trigonal ordered WSe1.5Te0.5 (P3m1) was studied in PBE+D3(BJ), where its lattice constant a equals 3.333 Å, its lattice constant c equals 13.03 Å, its density equals 9.701 g/cm³ and its mean distance to the nearest neighbour equals 2.570 Å. alpha-WB (I41/amd) (+0.8% biaxial strain in the (001) plane) was studied in r2SCAN, where its lattice constant a equals 3.158 Å, its lattice constant c equals 16.80 Å, its density equals 15.44 g/cm³, its mean distance to the nearest neighbour equals 2.116 Å, its shortest distance from W to its first shell of neighbours equals 2.335 Å and its longest distance from W to its first shell of neighbours equals 2.465 Å. Experimentally, unstrained WB (α, MoB type, I41/amd) has a = 3.115, c = 16.93 Å. Experimentally, unstrained WB (α, tetragonal, I41/amd) has a density of 16 g/cm³ (theoretical density). Within PBEsol, monoclinic ordered NiSi0.25Ge0.75 (Pm) ((100) in-plane biaxial strain of -1.6%) is found to have a lattice constant a of 5.356 Å, a lattice constant b of 3.378 Å, a lattice constant c of 5.584 Å, a density of 7.903 g/cm³, a mean distance to the nearest neighbour of 2.307 Å and a shortest distance from Si to its first shell of neighbours of 2.257 Å. rhombohedral In5Ga2PAs6 (R3m) was studied in PBEsol, where its lattice constant a equals 4.200 Å, its lattice constant c equals 72.15 Å, its density equals 5.396 g/cm³ and its mean distance to the nearest neighbour equals 2.545 Å. Within PBEsol, tetragonal HfWCoSi2 (I-4m2) ((001) in-plane biaxial strain of +1.5%) is found to have a lattice constant a of 3.782 Å, a lattice constant c of 10.45 Å, a density of 10.61 g/cm³, a mean distance to the nearest neighbour of 2.450 Å, a shortest distance from W to its first shell of neighbours of 2.399 Å and a longest distance from W to its first shell of neighbours of 2.674 Å. trigonal CoNiAs2 (P-3m1) (uniaxially strained by -1.6% along [11-20]) was studied in PBE, where its lattice constant a equals 3.615 Å, its lattice constant c equals 5.033 Å, its density equals 7.893 g/cm³, its mean distance to the nearest neighbour equals 2.412 Å, its shortest distance from Ni to its first shell of neighbours equals 2.450 Å and its longest distance from Ni to its first shell of neighbours equals 2.517 Å. Within PBEsol, trigonal Ga2AlN2As (P3m1) (uniaxially strained by +3.6% along [11-20]) is found to have a lattice constant a of 3.371 Å, a lattice constant c of 8.623 Å, a density of 5.172 g/cm³, a mean distance to the nearest neighbour of 2.005 Å, a shortest distance from N to its first shell of neighbours of 1.898 Å and a longest distance from N to its first shell of neighbours of 2.055 Å. Within r2SCAN, trigonal In2GaP2Sb (P3m1) is found to have a lattice constant a of 4.229 Å, a lattice constant c of 10.35 Å, a density of 5.004 g/cm³ and a mean distance to the nearest neighbour of 2.506 Å. CuAu-ordered GaSb0.5As0.5 (P-4m2) ((110) in-plane biaxial strain of +0.8%) was studied in PBE, where its lattice constant a equals 4.241 Å, its lattice constant c equals 6.039 Å, its density equals 5.139 g/cm³, its mean distance to the nearest neighbour equals 2.576 Å, its shortest distance from Sb to its first shell of neighbours equals 2.660 Å and its longest distance from Sb to its first shell of neighbours equals 2.660 Å. Within PBEsol, rhombohedral InVO3 (R3c) (uniaxially strained by -1.2% along [0001]) is found to have a lattice constant a of 5.308 Å, a lattice constant c of 13.48 Å, a density of 6.475 g/cm³, a mean distance to the nearest neighbour of 2.002 Å, a shortest distance from O to its first shell of neighbours of 1.973 Å and a longest distance from O to its first shell of neighbours of 2.332 Å. monoclinic ZnCd2Hg3S3Te3 (Cm) ((001) in-plane biaxial strain of +1%) was studied in r2SCAN, where its lattice constant a equals 7.645 Å, its lattice constant b equals 13.26 Å, its lattice constant c equals 7.467 Å, its density equals 6.396 g/cm³, its mean distance to the nearest neighbour equals 2.548 Å and its shortest distance from Te to its first shell of neighbours equals 2.626 Å. rhombohedral ordered Sc0.6Al0.4N (R-3m) (uniaxially strained by -1.5% along [0001]) was studied in PBEsol, where its lattice constant a equals 3.061 Å, its lattice constant c equals 36.78 Å, its density equals 4.321 g/cm³, its mean distance to the nearest neighbour equals 2.139 Å, its shortest distance from Al to its first shell of neighbours equals 2.083 Å and its longest distance from Al to its first shell of neighbours equals 2.105 Å. Mg14AgSb (P-6m2) (+2% uniaxial strain along [0001]) was studied in r2SCAN, where its lattice constant a equals 6.251 Å, its lattice constant c equals 10.43 Å, its density equals 2.682 g/cm³, its mean distance to the nearest neighbour equals 3.114 Å, its shortest distance from Ag to its first shell of neighbours equals 3.109 Å and its longest distance from Ag to its first shell of neighbours equals 3.125 Å. orthorhombic Ti2NbMoAl12 (Pmmm) ((100) in-plane biaxial strain of -1%) was studied in PBEsol, where its lattice constant a equals 3.827 Å, its lattice constant b equals 7.526 Å, its lattice constant c equals 8.428 Å, its density equals 4.161 g/cm³, its mean distance to the nearest neighbour equals 2.679 Å and its shortest distance from Ti to its first shell of neighbours equals 2.678 Å. hexagonal AgHgIn6 (P-6m2) ((0001) in-plane biaxial strain of -0.5%) was studied in PBEsol, where its lattice constant a equals 6.497 Å, its lattice constant c equals 5.207 Å, its density equals 8.702 g/cm³, its mean distance to the nearest neighbour equals 3.187 Å, its shortest distance from Hg to its first shell of neighbours equals 3.204 Å and its longest distance from Hg to its first shell of neighbours equals 3.249 Å. Within PBE, orthorhombic PdAu2 (Cmcm) is found to have a lattice constant a of 4.071 Å, a lattice constant b of 12.22 Å, a lattice constant c of 4.095 Å, a density of 16.31 g/cm³ and a mean distance to the nearest neighbour of 2.866 Å. Within PBE, monoclinic VNb2TaO8 (P2/m) is found to have a lattice constant a of 4.836 Å, a lattice constant c of 9.693 Å, a density of 6.449 g/cm³, a mean distance to the nearest neighbour of 1.974 Å and a β of the conventional cell of 90.04 °. Within PBEsol, TlLuS2 (R-3m) (+1% uniaxial strain along [0001]) is found to have a lattice constant a of 3.860 Å, a lattice constant c of 22.39 Å, a density of 7.648 g/cm³, a mean distance to the nearest neighbour of 2.797 Å, a shortest distance from Lu to its first shell of neighbours of 2.673 Å and a longest distance from Lu to its first shell of neighbours of 2.673 Å. Measurements on unstrained TlLuS2 (alpha-NaFeO2 type, R-3m) find a = 3.98, c = 22.59 Å. Within PBEsol, orthorhombic Hf4CN2 (Cmme) is found to have a lattice constant a of 6.389 Å, a lattice constant b of 9.093 Å, a lattice constant c of 6.388 Å, a density of 13.49 g/cm³, a mean distance to the nearest neighbour of 2.220 Å and a shortest distance from C to its first shell of neighbours of 2.256 Å. Within PBEsol, δ2-molybdenum mononitride is found to have a lattice constant a of 2.829 Å, a lattice constant c of 5.651 Å, a density of 9.322 g/cm³, a mean distance to the nearest neighbour of 2.160 Å, a shortest distance from Mo to its first shell of neighbours of 2.160 Å and a longest distance from Mo to its first shell of neighbours of 2.160 Å. In experiments on MoN (hexagonal), the density is 9.18 g/cm³ (theoretical density). rhombohedral Li2Sn2C3 (R3m) was studied in PBEsol, where its lattice constant a equals 3.493 Å, its lattice constant c equals 27.56 Å, its density equals 4.915 g/cm³, its mean distance to the nearest neighbour equals 2.160 Å, its shortest distance from Li to its first shell of neighbours equals 2.162 Å and its longest distance from Li to its first shell of neighbours equals 2.440 Å. trigonal SnSi2Ge3 (P3m1) ((0001) in-plane biaxial strain of +1%) was studied in r2SCAN, where its lattice constant a equals 4.093 Å, its lattice constant c equals 9.937 Å, its density equals 4.524 g/cm³, its mean distance to the nearest neighbour equals 2.439 Å, its shortest distance from Si to its first shell of neighbours equals 2.386 Å and its longest distance from Si to its first shell of neighbours equals 2.479 Å. CuAlSiO4 (I212121) (at 3 GPa) was studied in r2SCAN, where its lattice constant a equals 6.704 Å, its lattice constant b equals 6.686 Å, its lattice constant c equals 6.631 Å, its density equals 4.081 g/cm³, its mean distance to the nearest neighbour equals 1.702 Å and its mean distance from the Al site to its 4 nearest neighbours equals 1.769 Å. rhombohedral germanium carbide (GeC) (R-3m) (under an applied pressure of 1.5 GPa) was studied in PBE+D3(BJ), where its lattice constant a equals 3.221 Å, its density equals 4.749 g/cm³, its mean distance to the nearest neighbour equals 1.860 Å, its shortest distance from Ge to its first shell of neighbours equals 1.860 Å, its longest distance from Ge to its first shell of neighbours equals 1.860 Å and its change in volume equals -4.478 %. orthorhombic ordered Hf1.5Zr0.5N (Amm2) (under an applied pressure of 20 GPa) was studied in r2SCAN, where its lattice constant a equals 3.172 Å, its lattice constant b equals 7.301 Å, its lattice constant c equals 7.378 Å, its density equals 12.72 g/cm³, its mean distance to the nearest neighbour equals 2.160 Å and its shortest distance from Zr to its first shell of neighbours equals 2.191 Å. Within PBE, NaY2Zn8In (Pmm2) (-0.8% uniaxial strain along [001]) is found to have a lattice constant a of 4.496 Å, a lattice constant b of 6.708 Å, a lattice constant c of 7.710 Å, a density of 5.990 g/cm³, a mean distance to the nearest neighbour of 2.734 Å and a shortest distance from Zn to its first shell of neighbours of 2.574 Å. cubic ordered InAs0.75P0.25 (P-43m) was studied in LDA, where its lattice constant a equals 5.977 Å, its density equals 5.560 g/cm³ and its mean distance to the nearest neighbour equals 2.567 Å. trigonal MnFe2Ni9 (P-3m1) ((0001) in-plane biaxial strain of -0.75%) was studied in PBEsol, where its lattice constant a equals 4.905 Å, its lattice constant c equals 6.083 Å, its density equals 9.105 g/cm³, its mean distance to the nearest neighbour equals 2.447 Å, its shortest distance from Fe to its first shell of neighbours equals 2.453 Å and its longest distance from Fe to its first shell of neighbours equals 2.468 Å. monoclinic ordered Mg0.375Cd0.5Hg0.125Se (Pm) ((010) in-plane biaxial strain of -1%) was studied in LDA, where its lattice constant a equals 7.212 Å, its lattice constant b equals 4.279 Å, its lattice constant c equals 13.60 Å, its density equals 5.360 g/cm³, its mean distance to the nearest neighbour equals 2.557 Å and its shortest distance from Se to its first shell of neighbours equals 2.534 Å. tetragonal Fe3Ni2In8 (I-42m) was studied in PBE, where its lattice constant a equals 9.954 Å and its lattice constant c equals 9.997 Å. orthorhombic ordered WS1.5Te0.5 (Imm2) ((010) in-plane biaxial strain of +1.2%) was studied in PBE+D3(BJ), where its lattice constant a equals 3.274 Å, its lattice constant b equals 25.71 Å, its lattice constant c equals 5.627 Å, its density equals 8.295 g/cm³, its mean distance to the nearest neighbour equals 2.465 Å and its shortest distance from W to its first shell of neighbours equals 2.399 Å. Within PBE, tetragonal Hf2Ge (I4/mcm) ((001) in-plane biaxial strain of -2%) is found to have a lattice constant a of 6.499 Å, a lattice constant c of 5.391 Å, a density of 12.53 g/cm³, a mean distance to the nearest neighbour of 2.766 Å, a shortest distance from Hf to its first shell of neighbours of 2.801 Å and a longest distance from Hf to its first shell of neighbours of 3.472 Å. Measurements on unstrained Hf2Ge (I4/mcm) find a = 6.596, c = 5.291 Å (polycrystal, X-ray powder diffraction).